Simulation summary

InB5N3As3 [Cm] by PET-OMAD-S (machine-learned potential) → frequency of the lowest Γ-point optical mode (negative values denote imaginary frequencies) 127.9 cm^-1
GdScSi4 [I-4m2], on the lattice of GdYSi4 by DFT-PBEsol → net spin moment 1.13 μB/atom
CuInSe2 [P3m1], +2% biaxial strain in the (0001) plane by PET-MAD-S 1.6 (machine-learned potential) (remark: without LO-TO splitting) → highest phonon wavenumber at q = 0 (without LO–TO splitting) 231 cm^-1 [lab value: unstrained CuInSe2 (I-42d): highest zone-centre phonon = 212 cm⁻¹ (unpolarised far-infrared reflectivity)]
InHF2 [P4/mmm], -0.8% biaxial strain in the (001) plane by HSE06@PBE → computed energy gap 2.39 eV
alpha-cristobalite SiO2 [P41212] by PBE0 → computed smallest direct gap 8.136 eV [lab value: SiO2 (P42/mnm): optical gap = 8.75 eV (single crystal, 290 K, optical absorption threshold)]
WZrC2 [P-6m2], ε_biax = +1.2% in the (0001) plane by DFT-PBEsol → cell parameter a 3.070 Å, c-axis length 5.752 Å, volumetric mass density 10.57 g cm⁻³, average nearest-neighbor distance ⟨d_NN⟩ 2.243 Å, shortest Zr nearest-neighbour distance 2.369 Å, longest Zr–X distance (X = first-shell neighbor) 2.369 Å
gamma-InSe [R3m], -2% uniaxial strain along [0001] by SevenNet-0+D3(BJ) (machine-learned potential) → volume 29.4 Å³ per atom
cubic CdTe by DFT-PBEsol → CBM effective mass 0.05 m₀ [lab value: electron mass = 0.106 m_e]
NbSSe [R3m], ε_biax = -1.6% in the (0001) plane by GFN1-xTB (tight binding) → computed energy gap 0.00 eV
Cs2InScH6 [Fm-3m] by MACE-MPA-0 (machine-learned potential) → Hill shear modulus 19.34 GPa, E_VRH 46.60 GPa, c11 59.88 GPa, c12 9.51 GPa, c44 16.19 GPa, Poisson's ratio from the Hill-averaged bulk and shear moduli 0.205
NbZrN2 [P4/mmm], under uniaxial strain of -3% in the [110] direction by PET-OMat-S (machine-learned potential) → strain energy per atom 17.52 meV atom⁻¹, longitudinal stress in uniaxial tension (+) or compression (−) -17.09 GPa
Ga2InYO6 [R3], in the ScInGa2O6 lattice by DFT-PBEsol (remark: without LO-TO splitting) → highest phonon wavenumber at q = 0 (without LO–TO splitting) 683 cm^-1